{"formula": "rocksalt lanthanum monosulfide", "sg": "Fm3̄m, cubic", "xc": "DFT (PBEsol)", "cell volume per atom [Å³ per atom]": 24.5, "lab value": "volume = 25.08 Å³/atom (diffraction)"}
{"formula": "silver tantalum sulfide (AgTaS₃)", "sg": "R3c, rhombohedral", "xc": "vdW-DF-cx", "cell volume per atom [Å³ per atom]": 19.8, "lab value": "AgTaS3 (Cmc21): volume = 18.39 Å³/atom (diffraction)"}
{"formula": "copper cobalt manganese germanide (CuCoMnGe₂)", "sg": "Pmma, orthorhombic", "xc": "DFT (PBE)", "cell volume per atom [Å³ per atom]": 13.5}
{"formula": "ordered Hf₀.₄Ti₀.₆N", "sg": "Immm, orthorhombic", "case": "+0.8% biaxial strain in the (001) plane", "xc": "r2SCAN meta-GGA", "cell volume per atom [Å³ per atom]": 10.5}
{"formula": "Mg₆SeSTe₄", "sg": "P3, trigonal", "xc": "SevenNet-l3i5 (machine-learned potential)", "cell volume per atom [Å³ per atom]": 31.1}
{"formula": "niobium aluminum nitride (NbAlN₂)", "sg": "P3̄m1, trigonal", "xc": "DFT-LDA", "cell volume per atom [Å³ per atom]": 9.4}
{"formula": "GeSi5N8", "sg": "Pm", "case": "-3.6% biaxial strain in the (100) plane", "xc": "GFN1-xTB (tight binding)", "cell volume per atom [Å³ per atom]": 11.1}
{"formula": "Sb₂SeTe₂", "sg": "R3m, rhombohedral", "case": "-1% uniaxial strain along [11-20]", "xc": "r2SCAN+D3(BJ)", "cell volume per atom [Å³ per atom]": 30.5, "lab value": "unstrained Sb2SeTe2 (R-3m): volume = 30.32 Å³/atom (302 K, diffraction)"}
{"formula": "Pb2ZnN2", "sg": "I4/mmm", "case": "at 10 GPa", "xc": "DFT-LDA", "cell volume per atom [Å³ per atom]": 15.5}
{"formula": "neodymium nickel gold silicide (NdNiAuSi₃)", "sg": "P6̄m2, hexagonal", "xc": "MACE-MPA-0 (machine-learned potential)", "cell volume per atom [Å³ per atom]": 17.1}
{"formula": "CoAuCu2Sn4", "sg": "P2/m", "case": "-3% biaxial strain in the (001) plane", "xc": "MACE-MPA-0 (machine-learned potential)", "cell volume per atom [Å³ per atom]": 19.3}
{"formula": "h-BN", "sg": "P63/mmc", "case": "-1% biaxial strain in the (0001) plane", "xc": "DFT-LDA", "cell volume per atom [Å³ per atom]": 8.5, "lab value": "unstrained BN (P63/mmc): volume = 9.04 Å³/atom (diffraction)"}
{"formula": "Ag-Ni-Cu compound AgNiCu₂", "sg": "Cm, monoclinic", "xc": "DFT (PBEsol)", "cell volume per atom [Å³ per atom]": 12.4}
{"formula": "Ba2TiVO6", "sg": "P4/mmm", "xc": "r2SCAN meta-GGA", "cell volume per atom [Å³ per atom]": 12.5}
{"formula": "β-tin telluride", "xc": "DFT (PBE)", "cell volume per atom [Å³ per atom]": 33.5, "lab value": "volume = 31.55 Å³/atom (diffraction)"}
{"formula": "lead tin titanium oxide (Pb₂SnTiO₆)", "sg": "I4mm, tetragonal", "xc": "PBEsol+U", "cell volume per atom [Å³ per atom]": 13.0}